{"formula": "Li2AlIrO4", "sg": "P2/m", "case": "(100) biaxial strain, ε = +2%", "xc": "HSE06", "theoretical minimum direct energy gap [eV]": 3.625}
{"formula": "SrAl2TiO6", "sg": "R-3", "xc": "PBEsol", "lowest zone-centre optic mode frequency (negative when imaginary) [cm-1]": 99.30, "direction-averaged optical dielectric constant": 3.648, "average lattice thermal conductivity at 300 K [W/(m K)]": 7.255, "in-plane (⊥ c) lattice thermal conductivity at 300 K [W/(m K)]": 8.565, "isotopically pure lattice thermal conductivity κ_pure at 300 K, averaged over x, y and z [W/(m K)]": 7.281, "n_avg (long-wavelength limit, mean over directions)": 1.910}
{"formula": "Ti4N3", "sg": "I4/mmm", "xc": "PBEsol", "compression modulus [GPa]": 250}
{"formula": "HgCd2Te3", "sg": "Pmn21", "xc": "HSE06", "theoretical minimum direct energy gap [eV]": 0.848}
{"formula": "Mg3Er", "sg": "Fm-3m", "xc": "PBEsol", "atomic volume [Å3/atom]": 24.3}
{"formula": "YAgS2", "sg": "C2", "case": "in the ScAgS2 lattice", "xc": "HSE06", "theoretical minimum direct energy gap [eV]": 2.538}
{"formula": "NbAu5", "sg": "Cmmm", "xc": "MACE-MPA-0 (machine-learned potential)", "remark": "doubtful: it relaxed to a cell whose proportions differ from the given one's by over 8%; without LO-TO splitting", "maximum zone-center phonon frequency (no LO-TO splitting) [cm-1]": 146}
{"formula": "HfInSn", "sg": "Cmcm", "xc": "HSE12s", "remark": "doubtful: the k-mesh, or the interpolation on it, may be too coarse", "D(E) averaged from about 0.2 eV below to about 0.2 eV above EF [states/eV per atom]": 0.425}
{"formula": "Ti2Pt2Cu2InAl", "sg": "P-4m2", "xc": "LDA", "D(E) averaged from about 0.2 eV below to about 0.2 eV above EF [states/eV per atom]": 0.439}
{"formula": "RbCa2Cl5", "sg": "Immm", "case": "at 4.5 GPa", "xc": "ωB97X", "theoretical minimum direct energy gap [eV]": 11.49}
{"formula": "Y6Zn4AlGa", "sg": "C2/m", "xc": "HSE06", "atomic volume [Å3/atom]": 23.1}
{"formula": "CaLiZrIn", "sg": "F-43m", "xc": "r2SCAN", "atomic volume [Å3/atom]": 24.0}
{"formula": "BaCaLaNbO6", "sg": "Cm", "xc": "r2SCAN+D3(BJ)-ATM", "max. Γ phonon freq. (computed cell) [cm-1]": 758.2}
{"formula": "Sc2ZnO4", "sg": "R3m", "xc": "AM05", "directional harmonic mean hole mass ⟨1/mh*⟩⁻¹ [m_e]": 1.093}
{"formula": "MnZrF6", "sg": "R-3", "xc": "PET-OMat-S (machine-learned potential)", "atomic volume [Å3/atom]": 17.9}
{"formula": "ruthenium(III) bromide", "sg": "C2/m", "xc": "r2SCAN", "maximum atom-resolved spin moment [μB]": 0.791, "experiment": "RuBr3 (BiI3-type honeycomb, R-3): ordered moment 0.74 μB (for Ru, 3 K, neutron powder diffraction)"}